Simulation summary

Task: estimate the HSE06@PBE result for In4BP5 (Cm).
Answer: theoretical band gap 1.00 eV

Task: estimate the PBE result for the (010) surface of GeSiN2O (Cm) (9.0 Å film).
Answer: theoretical band gap 1.82 eV

Q: What does PBEsol give for a (001) thin film of calcium monosilicide (CaSi) (about 8 Å thick, with Y for the outermost Ca)?
A: The theoretical band gap is 0.00 eV.

Q: What does PW91 give for a (101)-oriented tetragonal YBa2Cu3O6 surface (3.7 Å film)?
A: The theoretical band gap is 0.00 eV.
Experimentally, bulk YBa2Cu3O6 (P4/mmm) has an optical gap of 1.7 eV (charge-transfer gap, approximate).

Q: What does PBEsol give for MgCuIn4S8 (F-43m)?
A: The theoretical band gap is 0.00 eV.

Task: estimate the PBEsol result for the (0001) surface of rhombohedral Sb (R-3m) (11.0 Å film).
Answer: theoretical band gap 0.00 eV
As measured, bulk Sb (amorphous) has a band gap of 0.1 eV.

Q: What does r2SCAN+D3(BJ)-ATM give for SrHfTe6 (Amm2)?
A: The theoretical band gap is 0.00 eV.

Task: estimate the PBE0@PBE result for the (11-20) surface plane of greenockite (cadmium sulphide) (6.2 Å film).
Answer: theoretical band gap 3.70 eV
Experimentally, bulk CdS (P63mc) has a band gap of 2.5 eV.

Task: estimate the PBEsol result for a (10-10)-oriented wurtzite cadmium telluride surface (4.0 Å film).
Answer: theoretical band gap 1.86 eV
In the lab, CdTe (P63mc) shows a band gap of 1.47 eV (film, UV-Vis absorption).

Q: What does r2SCANh give for LuAsO4 (I41/amd)?
A: The theoretical band gap is 5.55 eV.

Task: estimate the r2SCAN result for the (110) surface of Ba2CaMoO6 (Fm-3m) (8.8 Å film).
Answer: theoretical band gap 2.22 eV

Task: estimate the PBE result for tin dioxide (SnO2) (P3_221).
Answer: theoretical band gap 1.90 eV
As measured, SnO2 (rutile, P42/mnm) has a band gap of 3.7 eV (0 K).